Computed values

AgO (P42/mmc), (101) surface, 5.6 Å film | r2SCAN+D3(BJ) | work function 5.78 eV
Al₂TeSe (R3m, rhombohedral), nanosheet, 3-layer-thick film | PBE+SOC (remark: doubtful) | E_vac − E_CBM 3.67 eV
PbMnCl₂I₂ (P2/m, monoclinic), nanosheet, 2-layer-thick film | DFT-LDA | E_vac − E_CBM 4.53 eV
CoPt2Ni (P2/m), neutral Pt vacancy (site 1 of 2), 32-atom cell, from the pure elements | optB88-vdW (remark: doubtful: it includes the strain energy of another functional's geometry) | ΔE_f 1.45 eV
NiAs-type ScTe (P6₃/mmc, hexagonal), +1% biaxial strain in the (0001) plane | DFT-LDA | density of states within about 0.4 eV of the Fermi energy 0.759 states/eV per atom
1T-PtSe₂ (P-3m1, trigonal), nanosheet, 2-layer-thick film | DFT (PBE) | E_vac − E_CBM 4.58 eV
(0001)-oriented NaMo₃S₃ surface (P6₃/m, hexagonal), 6.6 Å thick | DFT (PBE) | surface formation energy 0.96 J m-2
LaNiBN (P4/nmm) | DFT (PBEsol) (remark: doubtful: it includes the strain energy of another functional's geometry) | formation energy per atom -1.12 eV per atom
α-cristobalite GeO2 (P41212), (001) surface, 7.2 Å film | PBE+D3 | calculated E_g^dir 2.087 eV [expt.: bulk GeO2 (rutile, P42/mnm): optical gap 5.35 eV (direct-allowed transition)]
(001)-oriented IrPt₂ surface (Immm, orthorhombic), 4.2 Å thick | DFT (PBE) | average nearest-neighbor distance 2.706 Å | vertical distance between the film's topmost and bottommost nuclei 2.681 Å | smallest interatomic separation 2.681 Å
(11-20)-oriented CsLaNF surface (R3m, rhombohedral), 7.7 Å thick | r2SCAN meta-GGA | E_vac − E_CBM 0.86 eV
(11-20)-oriented MgCd₂ZnS₄ surface (P3m1, trigonal), 6.0 Å thick | PW91 | ionization potential (IP) 6.12 eV
Mg₂Zn₄S₃Te₃ (Cm, monoclinic), Au_Zn defect (next to 1 S and 3 Te), substituted fraction x = 1/12 | r2SCAN meta-GGA | energy of substitution 1.89 eV
IrPt₂PdSi₄ (Pm, monoclinic) | DFT (PBE) | density of states within about 0.4 eV of the Fermi energy 0.236 states/eV per atom
MgCo₆P₄ (P-6m2, hexagonal) | DFT (PBE) | mean atomic volume 11.4 Å^3/atom [expt.: volume 11.62 Å³/atom (diffraction)]
HgZnS₂ (P3m1, trigonal), P_S defect (site 2 of 6), substituted fraction x = 1/18 | DFT (PBE) | lattice parameter a 4.021 Å | c 20.06 Å | doped-site bond distance d_avg, averaged over the 4 nearest neighbours 2.422 Å | volume change per atom -0.097 %
MgHfB4 (Pmmm) | PET-OMAD-S (machine-learned potential) | K_0 195 GPa
(10-10)-oriented wurtzite CdSe surface (P6₃mc, hexagonal), 7.6 Å thick | MS2 (remark: doubtful: it includes the strain energy of another functional's geometry) | surface formation energy 0.29 J m-2
CoSn₂, slab model of the (101) surface, t ≈ 8 Å, outermost Sn atoms replaced with Si | DFT (PBEsol) | work function 4.62 eV
Cr3Si-type Mo₃Al, neutral V_Mo defect, supercell size: 32 atoms, chemical potential limit: Al-rich | PET-OMat-S (machine-learned potential) | ΔE_f 2.81 eV
(0001)-oriented C40 TaGe₂ surface, 9.0 Å thick | DFT (PBE) | density of states within about 0.2 eV of the Fermi energy 0.819 states/eV per atom
Ti2CuAl (Pmmm) | r2SCAN meta-GGA | mean atomic volume 15.0 Å^3/atom
TiSnSe (P3m1, trigonal) | DFT (PBEsol) | density of states within about 0.4 eV of the Fermi energy 0.620 states/eV per atom
Pb₂Sn₂Te₃Se (I4/mmm, tetragonal) | rev-vdW-DF2 | calculated E_g 0.00 eV